Simulation summary

* CdZnSSe (P3m1), Ga substituting for Zn, 1 in 9: hybrid DFT (HSE06) (remark: doubtful: the step to a band edge, which was taken from another method's bands, may not hold here) computed widest gap near the Fermi level 0.820 eV, computed gap between filled and empty levels 0.000 eV [experiment: Cd0.5Zn0.5S0.5Se0.5 (wurtzite, P63mc): band gap = 2.43 eV (film, 300 K, optical transmission)]
* CdZnW$_2$O$_8$ (P2), neutral O-site vacancy (site 2 of 4), 24-site supercell: vdW-DF-cx computed widest gap near the Fermi level 1.433 eV, computed gap between filled and empty levels 1.433 eV
* AlSb (P3m1): DFT (PBE) computed widest gap near the Fermi level 0.923 eV, computed gap between filled and empty levels 0.923 eV [experiment: AlSb (phase not stated): band gap = 1.6 eV (indirect, conduction minimum near X)]
* B3N2P (R32): HSE03 computed widest gap near the Fermi level 2.399 eV, computed gap between filled and empty levels 2.399 eV
* LuAsO$_4$ (I4$_1$/amd): HSE03 computed widest gap near the Fermi level 5.709 eV, computed gap between filled and empty levels 5.709 eV
* WMoO$_4$ (P-6m2), substitutional Cl on the O site (next to 3 W), 25% Cl doping: DFT (r2SCAN) computed widest gap near the Fermi level 0.322 eV, computed gap between filled and empty levels 0.000 eV
* GaAlN$_2$ (P3m1), substitutional S on the N site (next to 1 Al and 3 Ga), biaxial ε$_∥$ = -2% on (0001), doping level 1/18: BLYP+D3 computed widest gap near the Fermi level 2.857 eV, computed gap between filled and empty levels 0.000 eV
* AgCdVO$_4$ (Pnma): PBE0 computed widest gap near the Fermi level 4.184 eV, computed gap between filled and empty levels 4.184 eV